DFT results

r2SCAN+U gives CsK2TiF6 in P21/c, #14 a magnetisation of 0.062 T. DFT (r2SCAN) gives La4ZrSn3 in I4/mcm, #140 a magnetisation of 0.11 T and a spin polarisation at Fermi level of -2 %. DFT (r2SCAN) gives Y2Co2Ga in Immm, #71 a magnetisation of 0.29 T and a spin polarisation at Fermi level of 21 %. r2SCAN+U gives BiNiIn2O6 in R3, #146 a magnetisation of 0.10 T and a spin polarisation at Fermi level of -72 %. When Fe3B (phase not stated) is measured, the saturation magnetisation is 1.6 T (298 K). DFT (r2SCAN) predicts that triiron boride in Cmcm, #63 has a magnetisation of 2.13 T and a spin polarisation at Fermi level of -15 %. DFT (r2SCAN) gives Ba4In5 in P63/mmc, #194 a magnetisation of 0.029 T and a spin polarisation at Fermi level of -2 %. r2SCAN+U gives Ca2ScWO6 in P21/c, #14 a magnetisation of 0.096 T. r2SCAN+U+rVV10 predicts that Cs2KVI6 in C2/m, #12 has a magnetisation of 0.053 T. r2SCAN+rVV10 predicts that C16H12CuN8 in C2/c, #15 has a magnetisation of 0.029 T. r2SCAN+U predicts that Na2SrCoV2O8 in P21/c has a magnetisation of 0.20 T. DFT (r2SCAN) predicts that MnPd6Bi in P4/mmm, #123 has a magnetisation of 0.44 T and a spin polarisation at Fermi level of -19 %. r2SCAN+U gives CsTl2CeBr6 in P21/c, #14 a magnetisation of 0.028 T. r2SCAN+U gives Sr2MnNpO6 in P21/c, #14 a magnetisation of 0.50 T. Experimentally, Fe3NiN (Pm-3m) has a saturation moment per atom of 1.43 μB (powder). DFT (r2SCAN) predicts that Fe3NiN in Cmcm, #63 has a magnetisation of 2.00 T and a spin polarisation at Fermi level of -50 %. r2SCAN+U predicts that Rb2UBr4F2 in C2/m has a magnetisation of 0.083 T. r2SCAN+U gives CeCrF5 in C2/c, #15 a magnetisation of 0.49 T. r2SCAN+U predicts that VSb3(PO4)6 in P1, #1 has a magnetisation of 0.052 T. DFT (r2SCAN) predicts that CrFe14Al in P4/mmm has a magnetisation of 2.03 T and a spin polarisation at Fermi level of -31 %. r2SCAN+U gives V2OF5 in P1, #1 a magnetisation of 0.12 T. DFT (r2SCAN) gives NiPd2Au in R-3m, #166 a magnetisation of 0.30 T and a spin polarisation at Fermi level of -47 %. DFT (r2SCAN) predicts that NbNiRh2 in P4/mmm, #123 has a magnetisation of 0.14 T and a spin polarisation at Fermi level of -57 %. r2SCAN+U gives Ra2FeNpO6 in I4/mmm, #139 a magnetisation of 0.38 T. DFT (r2SCAN) gives LiNiPa2S5 in Cmc21 a magnetisation of 0.087 T and a spin polarisation at Fermi level of 62 %. r2SCAN+U+rVV10 gives CuMnBr5 in C2/c, #15 a magnetisation of 0.19 T and a spin polarisation at Fermi level of 100 %.